orthorhombic Ag₃Au₂Zn₃ (Pmmm, #47)
functional: r²SCAN
Ag–Zn nearest-neighbor distance: 2.70 Å
Au–Zn nearest-neighbor distance: 2.71 Å
NN Ag–Ag separation: 2.82 Å

orthorhombic plutonium diantimonide (PuSb₂) (Cmce, #64)
functional: r²SCAN+rVV10
cell volume per atom: 28 A^3/atom

Mn4ZnSnC2 (P-6m2), 119Sn Mössbauer spectrum
functional: r²SCAN
δ(Sn) relative to CaSnO₃ or SnO₂: 2.14 mm/s
Mössbauer quadrupole splitting of tin: 1.28 mm/s
V_zz(Sn): -15.5 ×10²¹ V/m²
EFG asymmetry parameter η at the Sn site: 0.00

triclinic C₈H₅FeNO₂S (P1̄, #2), 57Fe Mössbauer spectrum
functional: r²SCAN+rVV10
chemical isomer shift of Fe relative to metallic α-iron: -0.01 mm/s
Mössbauer quadrupole splitting of iron: 1.49 mm/s
V_zz(Fe): 8.72 ×10²¹ V/m²
EFG asymmetry parameter η at the Fe site: 0.39

monoclinic Tl₃BS₄ (C2, #5)
functional: r²SCAN shifted to the HSE06 gap + spin-orbit coupling
long-wavelength index of refraction: 2.92
high-frequency dielectric constant ε_∞: 8.54
refractive index n (λ = 589 nm): 3.79
long-wavelength Δn: 0.366
birefringence value (Δn) at λ = 589 nm: 0.350
absorption threshold for vertical transitions at α = 1 μm⁻¹: 2.02 eV

orthorhombic CaU(PO₄)₂ (Pnma, #62)
functional: r²SCAN+U
6d orbital population per U atom (occupied states): 1.4
barycentre of the filled part of the U 6d band referenced to the valence band edge E_v: -5.23 eV
5f orbital population per U atom (occupied states): 2.6
barycentre of the filled part of the U 5f band referenced to the valence band edge E_v: -0.84 eV
3p orbital population per P atom (occupied states): 1.0
barycentre of the filled part of the P 3p band referenced to the valence band edge E_v: -6.45 eV

rhombohedral CaMn(SeO₄)₂ (R3̄, #148)
functional: r²SCAN+U
distance to the convex hull: 125 meV atom⁻¹
volumetric mass density: 4.18 g/cm^3

NbFe3Ni12 (P4/mmm)
functional: r²SCAN
cell volume per atom: 11 A^3/atom

tetragonal LaPtAl₆ (P4/mmm, #123)
functional: r²SCAN
intraband plasma frequency: 4.22 eV
RMS Fermi velocity: 7.99 ×10⁵ m/s
figure of merit ρ_0λ: 23.4 ×10⁻¹⁶ Ω m²
lowest plasma frequency ω_p: 3.65 eV
maximum Drude plasma frequency: 4.47 eV
resistivity × MFP along the best axis: 21.7 ×10⁻¹⁶ Ω m²

triclinic C₈H₁₃BaCoNO₁₀ (P1̄, #2)
functional: r²SCAN+U+rVV10
cell volume per atom: 9 A^3/atom

Ag2InGaTe4 (I-4)
functional: r²SCAN+rVV10 shifted to the HSE06 gap
computed absorption edge offset above E_g: 0.11 eV
absorption threshold for vertical transitions at α = 10 μm⁻¹: 2.15 eV
optical absorption coefficient for vertical transitions at a wavelength of 589 nm: 9.1 per μm
ideal PCE at 0.5 μm absorber thickness (direct transitions only): 29.8 %

monoclinic Ag₂GaS₃ (Cc, #9)
functional: r²SCAN
ρλ product along the least favorable axis: 43.6 ×10⁻¹⁶ Ω m²

Rb2KUS4 (P2/m)
functional: r²SCAN+rVV10
largest magnetic moment from the spin density integrated over an atomic sphere: 1.18 μ_B

tetragonal Sc₃MnCu₂ (P4/mmm, #123)
functional: r²SCAN
Sc–Cu nearest-neighbor distance: 2.78 Å
Sc–Mn nearest-neighbor distance: 2.94 Å

rhombohedral CsUSe₂ (R3̄m, #166)
functional: r²SCAN+rVV10
average Bader charge of Cs: 0.76 e
average Bader charge of U: 1.83 e
average Bader charge of Se: -1.30 e

trigonal Nb₃VC₂P₂ (P3m1, #156)
functional: r²SCAN
V_zz(V): 0.16 ×10²¹ V/m²
EFG asymmetry parameter η at the V site: 0.00
absolute value of the nuclear quadrupole coupling constant of vanadium: 0.195 MHz
highest nuclear quadrupole resonance frequency of vanadium: 0.042 MHz

RbErO2 (R-3m)
functional: r²SCAN
4p orbital population per Rb atom (occupied states): 5.9
barycentre of the filled part of the Rb 4p band referenced to the valence band edge E_v: -10.02 eV
5d orbital population per Er atom (occupied states): 1.3
barycentre of the filled part of the Er 5d band referenced to the valence band edge E_v: -1.66 eV
2p orbital population per O atom (occupied states): 5.1
barycentre of the filled part of the O 2p band referenced to the valence band edge E_v: -1.11 eV

K3HfS3 (C2/m)
functional: r²SCAN+rVV10
heat of formation: -1.5 eV atom⁻¹

tetragonal CaPdGa₆ (P4/mmm, #123)
functional: r²SCAN
width of the hyperbolic frequency range: 0.00 eV
mean ε2 over 800–2500 nm (interband only, no Drude term): 33

HgFeO3 (P21/m)
functional: r²SCAN+U+rVV10
distance to the convex hull: 186 meV atom⁻¹
volumetric mass density: 7.39 g/cm^3
ΔE_f with SOC: -0.861 eV atom⁻¹

rhombohedral LaCu₃Se₃ (R3̄, #148)
functional: r²SCAN
bulk modulus B: 64 GPa

Sc5Rh4Sn (P4/mmm)
functional: r²SCAN
spectral position of the reflectivity minimum: 390 nm
R_min at the reflectivity dip: 37 %

orthorhombic ZrCuAl (Imma, #74)
functional: r²SCAN
volume scaling exponent of the magnetic moment: 0.74
hydrostatic bulk modulus: 127 GPa

CaAgCl3 (C2/m)
functional: r²SCAN+rVV10
heat of formation: -1.9 eV atom⁻¹

triclinic C₂₂H₃₀CoN₁₂O₈ (P1̄, #2)
functional: r²SCAN+rVV10 shifted to the HSE06 gap
absorption threshold for vertical transitions at α = 1 μm⁻¹: 4.80 eV
computed absorption edge offset above E_g: 0.63 eV
absorption threshold for vertical transitions at α = 10 μm⁻¹: 6.03 eV
optical absorption coefficient for vertical transitions at a wavelength of 589 nm: 0.00 per μm
ideal PCE at 0.5 μm absorber thickness (direct transitions only): 0.0 %

Sc4AgGa3 (P4/mmm)
functional: r²SCAN
remark: metallic, and in good metals electrons carry most of the heat
electronic thermal conductivity from the Wiedemann–Franz law at 300 K: 15 W/mK
Pugh's ratio B/G: 2.06
longitudinal sound velocity v_L: 5.13 km s⁻¹
transverse sound velocity: 2.79 km s⁻¹
average speed of sound: 3.11 km s⁻¹
θ_D: 347 K
minimum lattice thermal conductivity: 0.84 W/mK

Cd2Nb2O7 (Fd-3m)
functional: r²SCAN
cell volume per atom: 13 A^3/atom
experiment: volume = 12.67 Å³/atom (diffraction)

tetragonal La₂Au₄Ga₃Ge (P4̄m2, #115)
functional: r²SCAN
DOS at E_F with SOC: 0.44 per eV per atom

monoclinic tin difluoride (SnF₂) (C2/m, #12)
functional: r²SCAN+rVV10
density of states effective mass of holes: 3.6 m0
N_V (300 K): 1.7e+20 per cm³
VB1–VB2 splitting: 1.21 eV

Hf2CuGa3 (Cm)
functional: r²SCAN
free-carrier plasma energy without interband screening: 3.70 eV
minimum Drude plasma frequency over polarization directions: 3.06 eV
lowest bulk plasmon energy: 16.35 eV
total solar absorptance of an opaque surface: 47 %
T_lum (film thickness 10 nm): 25 %
width of the hyperbolic frequency range: 0.00 eV

cubic TiMnFeGa (F4̄3m, #216)
functional: r²SCAN
remark: metallic, and in good metals electrons carry most of the heat
Pugh's ratio B/G: 1.84
longitudinal sound velocity v_L: 5.28 km s⁻¹
transverse sound velocity: 2.96 km s⁻¹
average speed of sound: 3.30 km s⁻¹
θ_D: 410 K
minimum lattice thermal conductivity: 1.1 W/mK

monoclinic NiCu₃ (C2/m, #12)
functional: r²SCAN
bulk modulus B: 180 GPa